First-principles data

| formula | symmetry | case | functional | calculated smallest valence-to-conduction band gap at the same k-point [eV] | experimental value |
|---|---|---|---|---|---|
| CaPbSn2O6 | P4/mmm | at 20 GPa | HSE06@PBE | 5.124 | - |
| MgZnW2O8 | P2 | - | GGA-PBEsol | 3.044 | - |
| HfSSe | P2/m, monoclinic | +3% (100) biaxial strain | B3LYP | 1.987 | - |
| BeF4KNa | P63, hexagonal | - | r²SCAN | 7.096 | - |
| O6PbSrZr2 | I-42m, tetragonal | - | mBJ | 4.291 | - |
| AlGa2N3 | Imm2, orthorhombic | +1% (001) biaxial strain | PBE0@PBE | 4.356 | AlGa2N3 (alloy, P63mc): band gap 4.09 eV (film, photoluminescence peak) |
| Cs2F6Th | P-62m, hexagonal | - | r²SCAN | 7.114 | - |
| CdS6Sb2Sn | - | two-dimensional crystal | HSE | 2.038 | - |
| GaB2As3 | P3m1 | - | PBE0 | 2.002 | - |
| Sn2GeSiO8 | Cmm2 | -4.5% uniaxial strain along [001] | HSE | 3.733 | - |
| LaLuO2S | P3m1 | - | LDA (VWN) | 2.698 | - |
| wurtzite aluminium nitride | - | -1.5% (11-20) biaxial strain | PBEsol0 | 6.182 | unstrained AlN (wurtzite, P63mc): band gap 6.2 eV (298 K) |
| CdZnSeTe | P3m1 | - | r²SCAN | 1.191 | - |
| GaN2Y | I41/amd, tetragonal | in the unit cell of YScN2 | LAK | 1.488 | - |
| boron nitride (BN) | P-6m2, hexagonal | - | r²SCAN+rVV10 | 5.057 | BN (hexagonal layered, P63/mmc): smallest direct gap 6.36 eV (film, 300 K, photocurrent excitation spectroscopy) |
| elemental silicon-I | - | - | GGA-PBEsol | 2.517 | smallest direct gap 3.4 eV (298 K, at Γ) |
| ordered Mg0.25Zn0.75O | P3m1, trigonal | [0001] axis strained uniaxially by +2% | GGA-PBE | 1.172 | Mg0.25Zn0.75O (alloy, P63mc): band gap 3.83 eV (film, optical absorption) |
| HfS2 | - | sheet | r²SCAN | 2.444 | - |
| AlGaIn4P6 | Cm, monoclinic | [100] axis strained uniaxially by -3% | r²SCAN | 1.511 | - |
| CaTi2GeO6 | Fm-3m | at 6 GPa | GGA-PBEsol | 2.002 | - |
| rubidium germanium triiodide (RbGeI3) | P21/m, monoclinic | - | DFT-LDA | 2.460 | - |
| c-hafnium(IV) oxide | - | - | HSE06@PBE | 5.591 | HfO2 (phase not stated): smallest direct gap 5.9 eV |
| Al3AsP2 | Imm2, orthorhombic | [001] axis strained uniaxially by +2% | GGA-PBEsol | 1.449 | - |
| ordered Sn0.5Si0.5O2 | Cmmm, orthorhombic | -0.75% (010) biaxial strain | GW (G0W0 from LDA) | 4.516 | - |